Simulation summary

With PBEsol, we obtain for Fe3NiS6 (space group R-3) a magnetic moment of 0.3 μB/atom.
Experimentally, unstrained CoFe2Ge (F-43m) has a saturation moment per atom of 1.25 μB (polycrystal, 5 K, SQUID magnetometry at 5 T). Calculations on inverse Heusler CoFe2Ge (+2% isotropic strain within the (110) plane) with r2SCAN yield a magnetic moment of 1.5 μB/atom.
Calculations on VZn2Se4 (space group I-4) (+1.2% isotropic strain within the (001) plane) with PBEsol yield a magnetic moment of 0.1 μB/atom.
With PBEsol, we obtain for LuCe3Te2SeS (space group Pm) a magnetic moment of 0.3 μB/atom.
In the lab, unstrained Ni (fcc, Fm-3m) shows a saturation moment per atom of 0.61 μB (298 K). Calculations on hcp Ni (+3% [0001] uniaxial strain, lateral dimensions fixed) with r2SCAN yield a magnetic moment of 0.7 μB/atom.
Calculations on FeS2I (space group C2/m) with GAM yield a magnetic moment of 0.0 μB/atom.
With PBEsol, we obtain for Al4PtNiCo10 (space group Imm2) a magnetic moment of 0.8 μB/atom.
With LDA, we obtain for Pd7Fe (space group Fm-3m) a magnetic moment of 0.6 μB/atom.
Calculations on Pt5CrP (space group P4/mmm) (up-up-down magnetic order) with AM05 yield a magnetic moment of 0.1 μB/atom.
With HSE06, we obtain for Pd3Mn2Ge (space group P-3m1) (at 6 GPa) a magnetic moment of 1.5 μB/atom.
Experiment gives unstrained FeBaO3 (cubic perovskite, Pm-3m) a saturation moment per atom of 0.7 μB (powder, in a saturating field, magnetisation). With SCAN, we obtain for cubic perovskite FeBaO3 ([111] axis strained uniaxially by +2.4%) a magnetic moment of 0.8 μB/atom.
Calculations on InZnCe (space group P6_3/mmc) (under biaxial strain of +2.25% in the (11-20) plane, other dimensions fixed) with r2SCAN (remark: doubtful: it relaxed to a cell whose proportions differ from the given one's by over 8%) yield a magnetic moment of 0.4 μB/atom.
With PBEsol, we obtain for Ni3Rh5 (space group Cmmm) (lattice fixed to that of Cu5Ni3) a magnetic moment of 0.1 μB/atom.
Calculations on Bi2FeSrO6 (space group R3) (parallel magnetic moments) with sX-LDA yield a magnetic moment of 0.4 μB/atom.
With WC, we obtain for ZrMn2 (space group Fd-3m) a magnetic moment of 0.6 μB/atom.
With r2SCAN, we obtain for AuPd2Fe (space group R-3m) a magnetic moment of 1.0 μB/atom.
With r2SCAN, we obtain for Ni6Fe5Si (space group C2/m) a magnetic moment of 1.5 μB/atom.
With PBEsol+SOC, we obtain for BaLaMn2S5 (space group P4/mmm) (at 4 GPa) a magnetic moment of 0.8 μB/atom.
Calculations on FeScSrBaO6 (space group F-43m) (lattice fixed to that of BaSrLaFeO6) with WC yield a magnetic moment of 0.3 μB/atom.
With HISS, we obtain for AlMn (space group Pm-3m) (tetrahedral magnetic structure) a magnetic moment of 0.0 μB/atom.
Calculations on tetragonal MnKF3 (space group I4/mcm) ([001] axis strained uniaxially by +1.5%) with PBEsol+U (remark: not the ground state) yield a magnetic moment of 1.0 μB/atom.
Calculations on Sc2MnTiO6 (space group R3) with optB88-vdW+U yield a magnetic moment of 0.5 μB/atom.
With PBEsol, we obtain for Fe5Al3 (space group Cmmm) a magnetic moment of 0.4 μB/atom.
With TM, we obtain for CoPd7 (space group Fm-3m) (on the lattice of CoFe7) a magnetic moment of 0.5 μB/atom.
With r²SCAN-L, we obtain for TaMnPd6 (space group P4/mmm) (at 10 GPa) a magnetic moment of 0.6 μB/atom.
With TASK, we obtain for C4H12Cl2CoN20 (space group P4nc) (at 16 GPa) a magnetic moment of 0.0 μB/atom.
Calculations on Ir2CrTe4 (space group C2/m) with HSE06 yield a magnetic moment of 0.6 μB/atom.
With PBEsol+U, we obtain for calcite-type FeBO3 a magnetic moment of 0.0 μB/atom.
Calculations on Sc2MnCo3 (space group P-3m1) with rVV10+SOC yield a magnetic moment of 0.8 μB/atom.
Calculations on Rh2CoPb (space group I4/mmm) with optB86b-vdW yield a magnetic moment of 0.5 μB/atom.
Calculations on NiCu4Si2S7 (space group C2) (at 6 GPa) with r²SCAN-L yield a magnetic moment of 0.1 μB/atom.
With r2SCAN, we obtain for MnIn4CuSe8 (space group R3m) a magnetic moment of 0.3 μB/atom.